According to PBEsol, monoclinic GeC in Cm ([010] axis strained uniaxially by -1.2%) has an atomic volume of 12.2 Å³/atom. According to PBE, orthorhombic TiVGe4 in F222 has an atomic volume of 15.5 Å³/atom. According to PET-MAD-S 1.6 (machine-learned potential), monoclinic ZrO2 in P21/c (-0.8% equibiaxial strain in (100)) has an atomic volume of 11.7 Å³/atom. As measured, unstrained ZrO2 (P21/c) has a volume of 11.72 Å³/atom (diffraction). According to r2SCAN, MgSc2O4 in I4/mmm has an atomic volume of 10.8 Å³/atom. At the SevenNet-l3i5 (machine-learned potential) level, monoclinic Ni3Al4 in C2/m shows an atomic volume of 14.1 Å³/atom. According to PET-OMat-S (machine-learned potential), trigonal In2GaN3 in P3m1 has an atomic volume of 14.6 Å³/atom. At the PW91 level, orthorhombic Hg2Mg2SeSTe2 in Pmm2 shows an atomic volume of 31.5 Å³/atom. According to PBEsol, cubic Ba2BiTaO6 in Fm-3m has an atomic volume of 15.8 Å³/atom. According to PBEsol, monoclinic HfSi2N4 in P21/m has an atomic volume of 12.2 Å³/atom. According to PBE, GeSb2Te4 in R-3m (+1% biaxial strain in the (10-10) plane) has an atomic volume of 31.1 Å³/atom. According to PBE, monoclinic NaOH ([001] axis strained uniaxially by +1.6%) has an atomic volume of 11.4 Å³/atom. When unstrained NaOH (P21/m) is measured, the volume is 10.98 Å³/atom (diffraction). At the PET-OMat-S+D3(BJ) (machine-learned potential) level, InBPAs in R3m (at 7.5 GPa) shows an atomic volume of 16.1 Å³/atom. At the optB88-vdW level, trigonal SnBiF in P3m1 shows an atomic volume of 23.4 Å³/atom. At the PBE level, tetragonal Ge2STe in P4/mmm (P = 1.5 GPa) shows an atomic volume of 23.2 Å³/atom. According to rev-vdW-DF2, Mo2SSeTe2 in P-6m2 (P-6m2 order with 0% unlike pairs) has an atomic volume of 22.2 Å³/atom. At the PBEsol level, AuBiSSe in R3m (at 3 GPa) shows an atomic volume of 27.8 Å³/atom. At the SevenNet-l3i5+D3(BJ) (machine-learned potential) level, tetragonal InGaB2N4 in P-42m shows an atomic volume of 9.2 Å³/atom. According to PW91, monoclinic InCu7O4 in P2/m (P = 2 GPa) has an atomic volume of 13.9 Å³/atom. At the GFN1-xTB (tight binding) level, rhombohedral Si3C in R3m ([1-100] axis strained uniaxially by -1.5%) shows an atomic volume of 16.1 Å³/atom. According to PET-OMAD-S+D3(BJ) (machine-learned potential), rhombohedral MgZn4S5 in R3m (+3% equibiaxial strain in (0001)) has an atomic volume of 20.0 Å³/atom. According to r2SCAN, monoclinic W3GeSi5 in Cm has an atomic volume of 13.7 Å³/atom. At the PET-OMAD-S (machine-learned potential) level, orthorhombic Au2ZnSnSe4 in Ama2 shows an atomic volume of 25.7 Å³/atom. According to PBE, CuInSe2 in Pmn21 has an atomic volume of 25.6 Å³/atom. In experiments on CuInSe2 (I-42d), the volume is 24.29 Å³/atom (diffraction). According to PET-MAD-S 1.6 (machine-learned potential), Ga7Te10 in R32 has an atomic volume of 32.3 Å³/atom. Experiment gives Ga7Te10 (R32) a volume of 31.10 Å³/atom (diffraction).